First-principles data

HLE17 run on tetragonal UMn2Ge2 (uranium manganese germanide) (I4/mmm, #139), under biaxial strain of +2.4% in the (001) plane (remark: doubtful) finished: net magnetization = 0.79 μ_B/atom; vs experimental value: unstrained UMn2Ge2 (I4/mmm): saturation moment per atom 1.23 μB (single crystal, pulsed-field magnetisation along the easy c axis)
HSE06 run on rhombohedral NiO (nickel oxide) (R3m, #160) finished: net magnetization = 1.00 μ_B/atom
r2SCAN run on Ti2VTe4 (P-1) finished: net magnetization = 0.29 μ_B/atom
LDA run on Cu2MnSn (Fm-3m), spins parallel finished: net magnetization = 0.90 μ_B/atom; vs experimental value: Cu2MnSn (Fm-3m): saturation moment per atom 1.02 μB
rev-vdW-DF2 run on monoclinic CoGeO2 (Cm, #8), with the lattice vectors of MnGeO2 finished: net magnetization = 0.00 μ_B/atom
PBEsol run on tetragonal MnCd4S4Se (I-4, #82), AFM stacking of FM (101) layers finished: net magnetization = 0.00 μ_B/atom
LDA+U run on orthorhombic Ag3NpO4 (silver neptunium oxide) (Fmmm, #69) finished: net magnetization = 0.25 μ_B/atom
r2SCAN run on tetragonal Ru-Co-Ni-Al compound RuCo2NiAl4 (P4/mmm, #123), under biaxial strain of +2.4% in the (100) plane finished: net magnetization = 0.12 μ_B/atom
vdW-DF2 run on tetragonal Mn-Rh-Al compound MnRh2Al4 (P4/mmm, #123), with the lattice vectors of MnRh2Cd4 finished: net magnetization = 0.00 μ_B/atom
optB86b-vdW+SOC run on BaCo2Si (P63/mmc) finished: net magnetization = 0.35 μ_B/atom
PBEsol run on IrCr2AsO8 (Cmmm) finished: net magnetization = 0.33 μ_B/atom
MVS run on Fe3B (I-42m), -1.2% biaxial strain in the (100) plane finished: net magnetization = 1.76 μ_B/atom
r2SCAN run on orthorhombic ZrVS2 (zirconium vanadium sulfide) (Pmma, #51), with the lattice vectors of ZrTiS2 finished: net magnetization = 0.43 μ_B/atom
PBEsol run on cubic SmIr3B (samarium iridium boride) (Pm-3m, #221), under biaxial strain of -1.5% in the (001) plane finished: net magnetization = 1.01 μ_B/atom
LDA run on TiN (P-6m2), on the lattice of MoN finished: net magnetization = 0.00 μ_B/atom
r2SCAN run on Mn3Sn2 (Pnma), -2.25% biaxial strain in the (001) plane finished: net magnetization = 1.80 μ_B/atom